hexagonal Co3Ag (space group P-6m2)
functional: PET-OMat-S (machine-learned potential)
remark: without LO-TO splitting
highest optical phonon frequency at Γ: 278 cm-1

trigonal InAlSb2 (space group P3m1), +3.6% [11-20]/[0001] shear strain
functional: GGA-PBEsol
calculated bandgap: 0.38 eV

wurtzite SiGe (space group P6_3mc)
functional: GFN1-xTB (tight binding)
hole conductivity effective mass (directional harmonic mean): 0.268 m0

TaTi3Si3Ge (space group Pmm2)
functional: MACE-MPA-0 (machine-learned potential)
mean atomic volume: 15.3 Å3/atom

monoclinic copper diphosphide (CuP2) (space group P2_1/c), +2.4% axial strain in the [010] direction
functional: GGA-PBEsol
remark: doubtful
static ε_r: 18.0

trigonal Pd4Au3Ag2Sn3 (space group P-3m1)
functional: PET-OMat-S (machine-learned potential)
remark: without LO-TO splitting
highest optical phonon frequency at Γ: 146 cm-1

rhombohedral Mn2Te3 (space group R-3c), (0001)-plane biaxial strain: +0.8%
functional: GGA-PBEsol
total magnetic moment per atom: 0.00 μB per atom

monoclinic In3AlAs2Bi2 (space group Cm)
functional: PET-OMat-S (machine-learned potential)
lowest optical phonon frequency at Γ (imaginary shown as negative): 27.76 cm-1

alpha-gallia, -2% axial strain in the [0001] direction
functional: r²SCAN
mean atomic volume: 9.6 Å3/atom
experimental value: unstrained Ga2O3 (C2/m): volume = 10.44 Å³/atom (273 K, diffraction)

stannous sulfide (SnS), 2D sheet
functional: LDA
calculated E_g^dir: 1.274 eV

tetragonal TaZrCu (space group I4mm)
functional: MACE-MPA-0 (machine-learned potential)
remark: without LO-TO splitting
highest optical phonon frequency at Γ: 157 cm-1

orthorhombic CoPd (space group Pmm2), AFM, alternating (010) planes
functional: GGA-PBEsol
DOS within ~0.2 eV of E_F: 1.786 states/eV per atom
spin polarisation in the vicinity of the Fermi level: -11.62 %
maximum local spin moment: 1.778 Bohr magnetons
ΔE vs. the FM-initialized calculation: 223.0 meV per Co atom
experimental value: Co0.5Pd0.5 (alloy, Fm-3m): ordered moment = 1.97 μB (for Co, magnetic diffuse neutron scattering)